DFT results

## InGa2Al2As5 (indium gallium aluminum arsenide) (Cm, no. 8)
DFT-LDA results
mean atomic volume: 23.2 Å³/atom

## Hf2SSeTe2 (Pm, no. 6)
PBE+D3(BJ) results
mean atomic volume: 25.9 Å³/atom

## Sc3InAlN5 (I4mm)
PET-OMat-S (machine-learned potential) results
mean atomic volume: 11.4 Å³/atom

## PbSb2O6-type CaSb2O6 (P-31m, no. 162)
MACE-MPA-0+D3(BJ) (machine-learned potential) results
mean atomic volume: 13.5 Å³/atom
lab value: volume 13.27 Å³/atom (294 K, diffraction)

## LiYAlSi2 (lithium yttrium aluminum silicide) (Imm2, no. 44)
PET-OMat-S (machine-learned potential) results
mean atomic volume: 19.2 Å³/atom

## TaS (tantalum sulfide) (P-6m2, no. 187)
GGA-PBE results
mean atomic volume: 15.5 Å³/atom

## B4Sb3P (P-43m)
GGA-PBEsol results
mean atomic volume: 16.1 Å³/atom

## Co-Fe compound CoFe (R-3m, no. 166)
PET-OMat-S (machine-learned potential) results
mean atomic volume: 11.3 Å³/atom
lab value: CoFe (Pm-3m): volume 11.66 Å³/atom (diffraction)